DFT results

Crystal	Space group	Case	Method	Result	lab value
orthorhombic ordered Cs₀.₅Rb₀.₅S	Imm2, no. 44	-	DFT (r2SCAN)	enthalpy of formation -1.11 eV atom⁻¹	-
orthorhombic Cl1 O1 Sc1	Pmmn, no. 59	-	r2SCAN+D3(BJ)	mass per unit volume 2.897 g/cc; mean nearest-neighbour distance 2.218 Å; a 3.465 Å; unit-cell parameter b 3.956 Å; lattice parameter c 8.061 Å; mean distance d_avg of the 4 nearest atoms from the Sc site 2.109 Å	a = 3.466 Å (single crystal, 295 K, single-crystal X-ray diffraction, on the paper's own axes)
orthorhombic cadmium zinc sulfide (CdZn₂S₃)	Cmc2₁, no. 36	-	r2SCAN+rVV10	cell volume per atom 21.1 Å³ per atom	-
kesterite-type Cu₂ZnSnS₄	-	+2.4% biaxial strain in the (001) plane	r2SCAN+SOC	computed minimum direct band gap 0.367 eV	-